Calculated properties

- Mo2S3Se (P21/m), +2.4% biaxial strain in the (001) plane: GW (G0W0@PBE) calculated smallest direct gap 1.665 eV
- HfSnSe4 (Imma): HSE calculated smallest direct gap 0.316 eV
- LaLuO₃ (lanthanum lutetium oxide) (P2₁/m), +2.4% (100) biaxial strain, out-of-plane dimension fixed: PBE+D3 calculated smallest direct gap 4.037 eV [experiment: LaLuO3 (Pnma): optical gap 5.6 eV (at an unstated temperature, on a single crystal)]
- Cs2Cu2TiSe4 (P42/mcm): r2SCANh calculated smallest direct gap 2.502 eV
- ZnCl₂ (zinc dichloride) (Pna2₁), [010] axis strained uniaxially by -2.4%: PBE0@PBE calculated smallest direct gap 6.397 eV
- Ge₃N₈Si₃ (C2), [100] axis strained uniaxially by -1%: HSE06@PBE calculated smallest direct gap 4.374 eV
- SnGeSiN4 (Pm): GLLB-SC calculated smallest direct gap 2.906 eV
- GeN₄Si₂ (Pm), [010] axis strained uniaxially by -2%: MS2 calculated smallest direct gap 4.248 eV